First-principles data

Experiment gives Ge (Fd-3m) at ambient pressure a volume of 22.63 Å³/atom (298 K, diffraction). With GFN1-xTB (tight binding), we obtain for 4H-Ge (at 8 GPa) a volume of 22 Å³/atom.

With GW (G0W0 from LDA), we obtain for KNO3 [R3m] a theoretical smallest direct gap of 7.166 eV.

In the lab, TiO2 (Pbcn) shows a = 4.531, b = 5.501, c = 4.906 Å (powder, on the paper's own axes). In the lab, unstrained TiO2 (columbite TiO2-II, Pbcn) shows a density of 4.33 g/cm³. With DFT-LDA, we obtain for TiO₂-II [Pbcn] (-1% biaxial strain in the (100) plane) a lattice constant a of 4.556 Å, a lattice constant b of 5.392 Å, a lattice constant c of 4.805 Å, a density of 4.494 g/cm³, a mean distance to the nearest neighbour of 1.859 Å and a shortest distance from O to its first shell of neighbours of 1.859 Å.

Calculations on CaBe2Ge2-type SrPt₂As₂ (-3% biaxial strain in the (001) plane) with DFT (PBEsol) yield a strain normal to the (001) plane of 3.889 %.

Calculations on Na₂Te [P6₃/mmc] (at 0.5 GPa) with MACE-MPA-0+D3(BJ) (machine-learned potential) yield a bulk modulus of 30 GPa.

As measured, unstrained GaSb (zincblende, F-43m) has a band gap of 0.7 eV (300 K). With RPBE+D3, we obtain for GaSb (+2% biaxial strain in the (001) plane, other dimensions held) a theoretical band gap of 0.0 eV.

Experiment gives unstrained BaTiO3 (R3m) a volume of 12.83 Å³/atom (diffraction). Calculations on rhombohedral BaTiO₃ [R3m] (+1.2% biaxial strain in the (0001) plane) with PET-OMat-S+D3(BJ) (machine-learned potential) yield a volume of 13 Å³/atom.

With HSE06@PBE, we obtain for TaO₂H [P4₂/mmc] (at 4.5 GPa) a theoretical band gap of 3.1 eV.

With DFT-LDA, we obtain for VS₂ [P6₃/mmc] (remark: doubtful: it includes the strain energy of another functional's geometry) an energy of formation of -1.1 eV/atom.

Calculations on GaSbI [P3̄m1] with vdW-DF-C09 yield a density of states within about 0.2 eV of the Fermi level of 0.386 states/eV per atom.

With DFT (PBEsol), we obtain for ordered Si₀.₅Ge₀.₅ [P3m1] (+2% uniaxial strain along [0001]) an energy relative to the unstrained cell of 4.182 meV/atom and a uniaxial stress, positive in tension of 3.116 GPa.

Experiment gives YPtBi (F-43m) a Debye temperature of 222 K (single crystal, calorimetric, relaxation calorimetry). With r2SCAN meta-GGA, we obtain for YPtBi [F4̄3m] a longitudinal speed of sound in a polycrystal of 3.809 km/s, a transverse speed of sound in a polycrystal of 2.052 km/s and an elastic Debye temperature of 232.9 K.

Calculations on ilmenite NaBiO₃ (at 3 GPa) with DFT (PBE) yield a change in volume of -5.001 %.

With DFT (PBE), we obtain for Sb₂AlP₂As [P3m1] an energy of formation of 0.0 eV/atom.

Calculations on KInP₂S₇ [C2] (-2.25% biaxial strain in the (001) plane, other dimensions held) with HSE06@PBE yield a theoretical smallest direct gap of 3.056 eV.

Measurements on CdS (P63mc) find a band gap of 2.42 eV. With GW (G0W0 from PBE), we obtain for rocksalt CdS [Fm3̄m] (started as rocksalt) a theoretical band gap of 0.9 eV.

Experiment gives CsCl (Fm-3m) a volume of 43.24 Å³/atom (diffraction). Calculations on NaCl-type CsCl with MACE-MPA-0 (machine-learned potential) yield a volume of 44 Å³/atom.

With DFT (PBEsol), we obtain for L12 NbCo3 [Pm-3m] (at 7.5 GPa) a bulk modulus of 297 GPa.

With SevenNet-0+D3(BJ) (machine-learned potential), we obtain for ordered Mg₀.₄Zn₀.₆O [R3m] an energy of formation of -2.0 eV/atom.

As measured, unstrained CdTeMoO6 (tetragonal, P-421m) has a band gap of 3.59 eV. With HSE06@PBE, we obtain for CdTeMoO₆ [P4̄2₁m] (-2.4% biaxial strain in the (001) plane) (remark: doubtful: the k-points may have missed a band edge, or a crossing of bands) a theoretical band gap of 4.5 eV.

When unstrained AlP (F-43m) is measured, the zone-centre TO phonon is 13.2 THz, or 440.3 cm⁻¹. With r2SCAN meta-GGA, we obtain for B3 AlP (+3.38% shear strain between [110] and [001]) (remark: without LO-TO splitting) a top optical phonon of 444 cm-1.

Calculations on YHfFe₂Co₂ [Imm2] with MACE-MPA-0 (machine-learned potential) yield an energy of formation of -0.2 eV/atom.

With DFT (PBEsol), we obtain for Al2LuScO6 [P-6m2] a hole mass (harmonic mean over directions) of 0.873 m_e.

Calculations on Co3Au3Sn2 [Amm2] with DFT (PBEsol) yield a volume of 16 Å³/atom.

With DFT (PBE), we obtain for V₃Fe₃Sn₂ [P6̄m2] (+1.5% uniaxial strain along [0001]) a mean transverse strain of -0.421 %.

With DFT (PBEsol), we obtain for Mn₂GeMoO₇ [Cm] (-1% biaxial strain in the (001) plane) a volume of 13 Å³/atom.

Calculations on Ga₆P₂AsSb₃ [Pm] (-0.8% biaxial strain in the (001) plane) with PET-MAD-S 1.6 (machine-learned potential) yield a volume of 25 Å³/atom.

Calculations on MgPb₅Se₃Te₃ [P3m1] with r2SCAN+SOC yield a hole mass (harmonic mean over directions) of 0.504 m_e.

With DFT (PBE), we obtain for IrRuSi₂ [Pmn2₁] a theoretical band gap of 0.0 eV.

Calculations on LuAgS₂ [I4₁/amd] (-0.8% biaxial strain in the (100) plane) with DFT (PBEsol) yield a lowest optical phonon at the zone centre (negative if imaginary) of -43.14 cm⁻¹.

With rev-vdW-DF2, we obtain for AlB4N3As2 [Cm] (at 1 GPa) a volume of 13 Å³/atom.

Calculations on Al3O4 [Imma] (at 1.5 GPa) with DFT (PBE) yield a density of states within about 0.4 eV of the Fermi level of 0.175 states/eV per atom.